DFT results

HSE12s run on LaRuSi3 (I4mm) finished: electronic DOS in a window of about ±0.2 eV centered on the Fermi energy = 0.295 states/eV per atom
mBEEF run on KRuSe2 (R3m) finished: electronic DOS in a window of about ±0.2 eV centered on the Fermi energy = 0.905 states/eV per atom, average vF = 1.931 10⁵ m/s
LAK run on VPd2Au (P4/mmm, No. 123) finished: electronic DOS in a window of about ±0.2 eV centered on the Fermi energy = 0.914 states/eV per atom, average vF = 3.818 10⁵ m/s
WC run on Mg3Ir2RuIn3 (P-62m, No. 189) finished: electronic DOS in a window of about ±0.2 eV centered on the Fermi energy = 0.668 states/eV per atom
BEEF-vdW run on HfZr2Pt3Sn3 (Amm2) finished: electronic DOS in a window of about ±0.2 eV centered on the Fermi energy = 0.563 states/eV per atom
HSE06 run on Zr4In2BN (P-3m1) finished: electronic DOS in a window of about ±0.2 eV centered on the Fermi energy = 0.309 states/eV per atom
PBEsol run on TiRuPtCu (Pmmm, No. 47) finished: electronic DOS in a window of about ±0.2 eV centered on the Fermi energy = 0.941 states/eV per atom, average vF = 2.606 10⁵ m/s, modulus of rigidity (Hill average) = 98.91 GPa, VRH-averaged elastic modulus E = 260.4 GPa, Drude ħω_p (rms average over x, y and z) = 4.189 eV, direction-averaged ρλ = 9.589 10⁻¹⁶ Ω m²
r²SCAN run on ordered Mn3In0.5Ga0.5C (Fm-3m, No. 225), uniaxial strain ∥ [001]: -1% finished: electronic DOS in a window of about ±0.2 eV centered on the Fermi energy = 0.428 states/eV per atom, degree of spin polarisation around EF = -44.22 %, largest local magnetic moment (spin contribution) = 3.201 μ_B, E_strain = 0.986 meV atom⁻¹, σ (uniaxial, tension positive) = -2.435 GPa
PBEsol run on Nb2Mo2CN3 (P2/m, No. 10) finished: electronic DOS in a window of about ±0.2 eV centered on the Fermi energy = 0.272 states/eV per atom, modulus of rigidity (Hill average) = 208.9 GPa, VRH-averaged elastic modulus E = 524.2 GPa, isotropic Poisson ratio (VRH) = 0.254, aggregate compressional wave velocity VP = 8.482 km/s, vt (polycrystal) = 4.868 km/s
r2SCAN+rVV10 run on MnIr2 (Cmmm, No. 65), uniaxial strain ∥ [010]: +1.2% finished: electronic DOS in a window of about ±0.2 eV centered on the Fermi energy = 0.914 states/eV per atom, degree of spin polarisation around EF = 55.52 %, largest local magnetic moment (spin contribution) = 3.433 μ_B, E_strain = 1.942 meV atom⁻¹, σ (uniaxial, tension positive) = 3.696 GPa
HSE06 run on BaSc2Mg (Fm-3m) finished: electronic DOS in a window of about ±0.2 eV centered on the Fermi energy = 1.771 states/eV per atom, average vF = 2.070 10⁵ m/s
LDA (VWN) run on Zr2HfC2N (P-3m1) finished: electronic DOS in a window of about ±0.2 eV centered on the Fermi energy = 0.178 states/eV per atom
PBEsol run on CrB-type YSi, uniaxial strain ∥ [100]: +1.6%, transverse dimensions constant finished: electronic DOS in a window of about ±0.2 eV centered on the Fermi energy = 0.524 states/eV per atom, average vF = 4.379 10⁵ m/s, E_strain = 2.828 meV atom⁻¹, σ (uniaxial, tension positive) = 2.682 GPa
r²SCAN run on YPd7 (Fm-3m) finished: electronic DOS in a window of about ±0.2 eV centered on the Fermi energy = 0.982 states/eV per atom
LDA run on AuSn (P6/mmm, No. 191), constrained to the CuSn lattice (remark: doubtful) finished: electronic DOS in a window of about ±0.2 eV centered on the Fermi energy = 0.359 states/eV per atom
LDA run on Sc3ZnAl3Si2 (P-62m, No. 189) finished: electronic DOS in a window of about ±0.2 eV centered on the Fermi energy = 0.533 states/eV per atom
LAK run on YScCu (I4mm, No. 107) finished: electronic DOS in a window of about ±0.2 eV centered on the Fermi energy = 0.938 states/eV per atom, average vF = 2.520 10⁵ m/s
PBEsol run on L12 Fe3Pt, -3% isotropic strain within the (111) plane finished: electronic DOS in a window of about ±0.2 eV centered on the Fermi energy = 1.324 states/eV per atom, average vF = 2.888 10⁵ m/s, degree of spin polarisation around EF = -11.62 %, largest local magnetic moment (spin contribution) = 2.454 μ_B, E_strain = 27.05 meV atom⁻¹, mean in-plane normal stress in the tension-positive convention = -12.66 GPa; vs lab value: unstrained Fe3Pt (Pm-3m): ordered moment = 2.7 μB (for Fe)
r²SCAN run on TiNiRu5 (P4/mmm, No. 123) finished: electronic DOS in a window of about ±0.2 eV centered on the Fermi energy = 1.179 states/eV per atom
r²SCAN run on PtNi (R-3m, No. 166) finished: electronic DOS in a window of about ±0.2 eV centered on the Fermi energy = 0.617 states/eV per atom, average vF = 5.520 10⁵ m/s, degree of spin polarisation around EF = -41.65 %, largest local magnetic moment (spin contribution) = 0.991 μ_B; vs lab value: Ni0.5Pt0.5 (alloy, Fm-3m): ordered moment = 0.28 μB (for Ni, magnetic diffuse neutron scattering)
r²SCAN run on VAl (Cm) finished: electronic DOS in a window of about ±0.2 eV centered on the Fermi energy = 0.714 states/eV per atom, Drude ħω_p (rms average over x, y and z) = 2.676 eV, direction-averaged ρλ = 17.95 10⁻¹⁶ Ω m²
WC run on CuInSb (P3m1), on the lattice of AuInSb finished: electronic DOS in a window of about ±0.2 eV centered on the Fermi energy = 0.470 states/eV per atom, average vF = 9.241 10⁵ m/s
r²SCAN run on MoP2 (C2/m, No. 12), constrained to the NbP2 lattice finished: electronic DOS in a window of about ±0.2 eV centered on the Fermi energy = 0.343 states/eV per atom
r2SCAN+rVV10 run on Ta2GaB (R3m, No. 160), constrained to the Ta2GaC lattice finished: electronic DOS in a window of about ±0.2 eV centered on the Fermi energy = 0.276 states/eV per atom, average vF = 5.674 10⁵ m/s